LiCdInS$_2$ in P3m1
functional: a calculation of effective masses (r2SCAN on HSE06's structure, without spin-orbit coupling)
r2SCAN-calculated average m$_h$*: 0.48 m_0
DOS effective mass of electrons m$_{de}$: 0.20 m_0
electron effective mass in the lightest direction: 0.21 m_0
maximum directional electron effective mass: 0.21 m_0
energy of the next band above the CBM at the same k-point, relative to the CBM: 2.15 eV
m*$_{DOS}$,h: 0.81 m_0

Ba2CdWO6 in C2/m, #12
functional: a calculation of effective masses (r2SCAN on HSE06's structure, without spin-orbit coupling)
r2SCAN-calculated average m$_h$*: 0.98 m_0
DOS effective mass of electrons m$_{de}$: 3.16 m_0
electron effective mass in the lightest direction: 1.85 m_0
maximum directional electron effective mass: 2.17 m_0
energy of the next band above the CBM at the same k-point, relative to the CBM: 0.55 eV
m*$_{DOS}$,h: 7.16 m_0

PbGeTeO$_6$ in P312
functional: a calculation of effective masses (r2SCAN on HSE06's structure, without spin-orbit coupling)
r2SCAN-calculated average m$_h$*: 0.70 m_0
DOS effective mass of electrons m$_{de}$: 0.43 m_0
electron effective mass in the lightest direction: 0.41 m_0
maximum directional electron effective mass: 0.53 m_0
energy of the next band above the CBM at the same k-point, relative to the CBM: 2.71 eV
m*$_{DOS}$,h: 1.15 m_0

PbTeO$_3$ in R3m
functional: a calculation of effective masses (r2SCAN on HSE06's structure, without spin-orbit coupling)
r2SCAN-calculated average m$_h$*: 0.47 m_0
DOS effective mass of electrons m$_{de}$: 0.38 m_0
electron effective mass in the lightest direction: 0.36 m_0
maximum directional electron effective mass: 0.46 m_0
energy of the next band above the CBM at the same k-point, relative to the CBM: 0.40 eV
m*$_{DOS}$,h: 0.47 m_0

SrCu$_2$O$_2$ in I4$_1$/amd
functional: a calculation of effective masses (r2SCAN on HSE06's structure, without spin-orbit coupling)
r2SCAN-calculated average m$_h$*: 2.04 m_0
DOS effective mass of electrons m$_{de}$: 1.31 m_0
electron effective mass in the lightest direction: 0.61 m_0
maximum directional electron effective mass: 1.18 m_0
energy of the next band above the CBM at the same k-point, relative to the CBM: 0.02 eV
m*$_{DOS}$,h: 3.59 m_0

SnTa$_2$O$_6$ in P$\bar{3}$1m
functional: a calculation of effective masses (r2SCAN on HSE06's structure, without spin-orbit coupling)
r2SCAN-calculated average m$_h$*: 0.63 m_0
DOS effective mass of electrons m$_{de}$: 3.10 m_0
electron effective mass in the lightest direction: 0.80 m_0
maximum directional electron effective mass: 1.18 m_0
energy of the next band above the CBM at the same k-point, relative to the CBM: 0.81 eV
m*$_{DOS}$,h: 0.62 m_0

Pb2MgWO6 in Fm-3m
functional: a calculation of effective masses (r2SCAN on HSE06's structure, without spin-orbit coupling)
r2SCAN-calculated average m$_h$*: 0.53 m_0
DOS effective mass of electrons m$_{de}$: 2.64 m_0
electron effective mass in the lightest direction: 1.23 m_0
maximum directional electron effective mass: 1.23 m_0
energy of the next band above the CBM at the same k-point, relative to the CBM: 0.00 eV
m*$_{DOS}$,h: 1.21 m_0

K2NiF4-type Ca2GeO4 in I4/mmm
functional: a calculation of effective masses (r2SCAN on HSE06's structure, without spin-orbit coupling)
r2SCAN-calculated average m$_h$*: 1.42 m_0
DOS effective mass of electrons m$_{de}$: 0.45 m_0
electron effective mass in the lightest direction: 0.40 m_0
maximum directional electron effective mass: 0.62 m_0
energy of the next band above the CBM at the same k-point, relative to the CBM: 1.45 eV
m*$_{DOS}$,h: 2.99 m_0

antifluorite Li$_2$Se
functional: a calculation of effective masses (r2SCAN on HSE06's structure, without spin-orbit coupling)
r2SCAN-calculated average m$_h$*: 1.01 m_0
DOS effective mass of electrons m$_{de}$: 0.81 m_0
electron effective mass in the lightest direction: 0.38 m_0
maximum directional electron effective mass: 0.38 m_0
energy of the next band above the CBM at the same k-point, relative to the CBM: 3.40 eV
m*$_{DOS}$,h: 3.25 m_0

AuAlS$_2$ in R$\bar{3}$m
functional: r2SCAN
r2SCAN-calculated average m$_h$*: 0.67 m_0
DOS effective mass of electrons m$_{de}$: 0.81 m_0
electron effective mass in the lightest direction: 0.28 m_0
maximum directional electron effective mass: 0.46 m_0
energy of the next band above the CBM at the same k-point, relative to the CBM: 2.20 eV
m*$_{DOS}$,h: 2.71 m_0

CuBO2 in I-42d
functional: a calculation of effective masses (r2SCAN on HSE06's structure, without spin-orbit coupling)
r2SCAN-calculated average m$_h$*: 9.52 m_0
DOS effective mass of electrons m$_{de}$: 0.54 m_0
electron effective mass in the lightest direction: 0.51 m_0
maximum directional electron effective mass: 0.64 m_0
energy of the next band above the CBM at the same k-point, relative to the CBM: 3.36 eV
m*$_{DOS}$,h: 22.93 m_0

BaSrBiTaO$_6$ in Pc
functional: a calculation of effective masses (r2SCAN on HSE06's structure, without spin-orbit coupling)
r2SCAN-calculated average m$_h$*: 0.75 m_0
DOS effective mass of electrons m$_{de}$: 1.25 m_0
electron effective mass in the lightest direction: 0.70 m_0
maximum directional electron effective mass: 1.45 m_0
energy of the next band above the CBM at the same k-point, relative to the CBM: 0.33 eV
m*$_{DOS}$,h: 1.18 m_0

In$_2$Ge$_2$O$_7$ in Fd$\bar{3}$m
functional: a calculation of effective masses (r2SCAN on HSE06's structure, without spin-orbit coupling)
r2SCAN-calculated average m$_h$*: 4.02 m_0
DOS effective mass of electrons m$_{de}$: 0.23 m_0
electron effective mass in the lightest direction: 0.23 m_0
maximum directional electron effective mass: 0.23 m_0
energy of the next band above the CBM at the same k-point, relative to the CBM: 3.38 eV
m*$_{DOS}$,h: 13.62 m_0

delafossite CuAlO$_2$ in R$\bar{3}$m
functional: r2SCAN
r2SCAN-calculated average m$_h$*: 2.40 m_0
DOS effective mass of electrons m$_{de}$: 0.84 m_0
electron effective mass in the lightest direction: 0.39 m_0
maximum directional electron effective mass: 1.30 m_0
energy of the next band above the CBM at the same k-point, relative to the CBM: 4.58 eV
m*$_{DOS}$,h: 17.53 m_0
measured: hole mass = 0.6 m_e (delafossite 3R, single crystal, in the basal plane, 300 K, ARPES)

SrCaSeS3 in C2
functional: a calculation of effective masses (r2SCAN on HSE06+D3's structure, without spin-orbit coupling)
r2SCAN-calculated average m$_h$*: 0.48 m_0
DOS effective mass of electrons m$_{de}$: 1.38 m_0
electron effective mass in the lightest direction: 0.21 m_0
maximum directional electron effective mass: 2.04 m_0
energy of the next band above the CBM at the same k-point, relative to the CBM: 0.83 eV
m*$_{DOS}$,h: 0.60 m_0

SrS3 in P-421m
functional: a calculation of effective masses (r2SCAN on HSE06+D3's structure, without spin-orbit coupling)
r2SCAN-calculated average m$_h$*: 2.17 m_0
DOS effective mass of electrons m$_{de}$: 0.76 m_0
electron effective mass in the lightest direction: 0.55 m_0
maximum directional electron effective mass: 1.91 m_0
energy of the next band above the CBM at the same k-point, relative to the CBM: 0.25 eV
m*$_{DOS}$,h: 4.14 m_0